## Al3PAs2 (space group I-4m2, no. 119), uniaxial [100] strain of +0.75%
LDA results
low-frequency dielectric constant: 11.2

## elemental selenium (space group Pmma, no. 51), (100) biaxial strain, ε = +1.2%
PBEsol results
lattice parameter a: 7.788 Å
b-axis length: 2.808 Å
c-axis lattice parameter: 4.029 Å
D_calc: 5.952 g/cm³
average nearest-neighbor distance: 2.665 Å
shortest center-to-vertex distance in the Se coordination polyhedron: 2.665 Å
expt.: unstrained Se (phase not stated): density = 4.79 g/cm³ (at STP)

## rutile-type silicon dioxide
PET-OMat-S (machine-learned potential) results
bulk elastic modulus: 266 GPa
expt.: bulk modulus = 306 GPa (rutile type, single crystal, Brillouin scattering)

## Hf5CB4 (space group R-3m, no. 166)
MACE-MPA-0 (machine-learned potential) results
remark: without LO-TO splitting
maximum zone-center phonon frequency (no LO-TO splitting): 504 cm-1